Computed values

We ran DFT (PBE) on YB2C2 [I4/mcm] and found that its V/N is 10.3 A^3/atom.
Measurements on BaZnBO3F (P-6) find a volume of 13.59 Å³/atom (diffraction). We ran r2SCAN meta-GGA on BaZnBO3F [#174] and found that its V/N is 13.6 A^3/atom.
We ran DFT (PBE) on Rh11Sm2 [#164] and found that its V/N is 16.7 A^3/atom.
We ran r2SCAN meta-GGA on Y2ScPt3 [Pnma] and found that its V/N is 20.9 A^3/atom.
Experimentally, Cs2O (R-3m) has a volume of 33.10 Å³/atom (diffraction). When Cs2O (dicesium oxide) [#62] is calculated with r2SCAN+rVV10, the V/N is 32.3 A^3/atom.
We ran r2SCAN meta-GGA on NiY3Si3 [#44] and found that its V/N is 20.4 A^3/atom.
We ran r2SCAN meta-GGA on ZrHf3K2O9 [#12] and found that its V/N is 15.7 A^3/atom.
Experiment gives Bi2EuO4Br (P4/mmm) a volume of 17.46 Å³/atom (diffraction). We ran r2SCAN meta-GGA on Bi2EuO4Br [#123] and found that its V/N is 17.8 A^3/atom.
We ran r2SCAN+rVV10 on LuAgSe2 [P-3m1] and found that its V/N is 22.8 A^3/atom.
When Fe4ScSi2 [#58] is calculated with r2SCAN meta-GGA, the V/N is 13.2 A^3/atom.
In the lab, MoV2O8 (Cmm2) shows a volume of 13.18 Å³/atom (diffraction). When MoV2O8 [#1] is calculated with r2SCAN+rVV10, the V/N is 16.4 A^3/atom.
In experiments on RhNiAs (P4/nmm), the volume is 13.05 Å³/atom (diffraction). When RhNiAs [#129] is calculated with r2SCAN+rVV10, the V/N is 12.9 A^3/atom.
We ran DFT (PBE) on Mg2BiI [I-42d] and found that its V/N is 38.7 A^3/atom.
When Ni4ScB [#191] is calculated with DFT (PBE), the V/N is 11.8 A^3/atom.
When Os3WEr2 [#194] is calculated with DFT (PBE), the V/N is 18.3 A^3/atom.
When NiSc3CaSi5 [#59] is calculated with r2SCAN meta-GGA, the V/N is 17.5 A^3/atom.
Measurements on Ag3PO4 (P-43n) find a volume of 13.68 Å³/atom (diffraction). When Ag3PO4 (trisilver phosphate) [#186] is calculated with r2SCAN meta-GGA, the V/N is 13.9 A^3/atom.
We ran HSE06 hybrid DFT on AgCsSe [#87] and found that its V/N is 46.1 A^3/atom.
When InCoLi2O4 [#12] is calculated with r2SCAN meta-GGA, the V/N is 9.4 A^3/atom.
Experiment gives CeRh3B2 (P6/mmm) a volume of 13.46 Å³/atom (diffraction). When CeRh3B2 [P6/mmm] is calculated with DFT (PBE), the V/N is 13.4 A^3/atom.
We ran HSE06 hybrid DFT on Lu2CCl2 [#164] and found that its V/N is 22.6 A^3/atom.
When NaK2Sb [#194] is calculated with HSEsol, the V/N is 36.5 A^3/atom.
We ran r2SCAN meta-GGA on InTi2C MAX phase and found that its V/N is 15.0 A^3/atom.
When MnNi3O4 [#221] is calculated with r2SCAN+U, the V/N is 9.6 A^3/atom.
We ran r2SCAN+rVV10 on Ni8Te [I4/mmm] and found that its V/N is 11.4 A^3/atom.
In the lab, CdLaCsTe3 (Cmcm) shows a volume of 39.28 Å³/atom (293 K, diffraction). When CdLaCsTe3 [#63] is calculated with r2SCAN meta-GGA, the V/N is 41.0 A^3/atom.
When NiCs3O4 [#121] is calculated with r2SCAN+U, the V/N is 24.0 A^3/atom.
We ran rev-vdW-DF2 on PtPdI4 [#4] and found that its V/N is 31.9 A^3/atom.
We ran r2SCAN+rVV10 on Mn2TeO6 [#149] and found that its V/N is 10.9 A^3/atom.
When MnThSb2 [#129] is calculated with r2SCAN meta-GGA, the V/N is 25.3 A^3/atom.
When K2Zn3(SeO3)4 (P21/c) is measured, the volume is 16.41 Å³/atom (273 K, diffraction). We ran r2SCAN+rVV10 on K2Zn3(SeO3)4 [C2/c] and found that its V/N is 15.7 A^3/atom.
When NpRh2As2 [P4/nmm] is calculated with DFT (PBE), the V/N is 18.0 A^3/atom.